BaHg2As2 in #139
functional: GGA-PBEsol
formation energy: -0.44 eV/atom

ordered RuGe0.25Si0.75 in #146, -1.5% equibiaxial strain in (0001)
functional: PET-OMat-S (machine-learned potential)
volume: 13.3 Å³/atom

ordered Sb2Se0.5Te2.5 in #166, -1.5% equibiaxial strain in (001)
functional: LDA
volume: 30.0 Å³/atom

La3Tl in #221, (001)-plane biaxial strain: +2.4%, cell clamped out of plane
functional: LDA
density of states within about 0.2 eV of the Fermi level: 1.502 states/eV per atom
mean Fermi velocity: 2.543 10⁵ m/s

BiInSe2Te in R3m
functional: PBE+D3(BJ)
volume: 28.5 Å³/atom

ordered AlP0.375As0.625 in #6, -3.6% strain along [001], no Poisson relaxation
functional: GFN1-xTB (tight binding)
energy relative to the unstrained cell: 11.42 meV/atom
uniaxial stress, positive in tension: -4.835 GPa

LaLuAl2O6 in #121
functional: HSE06@PBE
theoretical smallest direct gap: 5.643 eV

B2Al5P2As5 in #160
functional: PBE+D3
hole mass (harmonic mean over directions): 0.253 m_e

AsGa2AlN4 in #6
functional: GGA-PBEsol
mean distance from the As site to its 4 nearest neighbours: 2.153 Å

ZrSn4S10 in #164
functional: PBE+D3(BJ)
volume: 22.4 Å³/atom

WSe2, 2D sheet
functional: r²SCAN
lowest optical phonon at the zone centre (negative if imaginary): 173.2 cm⁻¹

NbMo5N6 in #12, uniaxially strained by +3% along [001]
functional: r²SCAN
density of states within about 0.4 eV of the Fermi level: 0.434 states/eV per atom
energy relative to the unstrained cell: 16.29 meV/atom
uniaxial stress, positive in tension: 16.81 GPa

ordered Hf0.5Ti0.5I4 in #5
functional: LDA
hole mass (harmonic mean over directions): 0.588 m_e

Pb2InTaO6 in #123
functional: vdW-DF-cx
remark: doubtful
electron effective mass: 0.46 m_e

Li4GeO4 in #2
functional: rigid-ion Morse (force field)
bulk modulus: 69 GPa

Fe7Co in #229, +2% equibiaxial strain in (001)
functional: GGA-PBEsol
volume: 11.1 Å³/atom

AgBSi in #194
functional: RPBE
density of states within about 0.2 eV of the Fermi level: 0.145 states/eV per atom

tetrataenite (NiFe), initial symmetry P4/mmm
functional: GGA-PBE
magnetic moment: 1.58 μB/atom
lab value: NiFe (alloy, Fm-3m): saturation moment per atom 1.64 μB (magnetic induction)

HgBa2CoO4 in #123
functional: SevenNet-l3i5 (machine-learned potential)
remark: doubtful: it relaxed to a cell whose proportions differ from the given one's by over 8%; without LO-TO splitting
highest zone-center phonon: 579 cm-1

HfTi2SiO8 in #10
functional: SevenNet-l3i5 (machine-learned potential)
shear modulus (Hill average): 106.3 GPa
Young's modulus (Hill average): 275.4 GPa

TaNbCo4 in F-43m, spins ferromagnetic
functional: AM05
remark: doubtful
largest spin moment on one atom: 0.240 μB

Ba2AlTaO6 in #225, initial symmetry C2/m
functional: MACE-MPA-0 (machine-learned potential)
volume: 13.0 Å³/atom

AuCo4In3 in #187
functional: GGA-PBE
density of states within about 0.2 eV of the Fermi level: 1.093 states/eV per atom
spin polarisation near the Fermi level: -65.43 %
largest spin moment on one atom: 1.862 μB

HfTiNbN3 in #164, uniaxially strained by -3% along [0001]
functional: r²SCAN
volume: 10.5 Å³/atom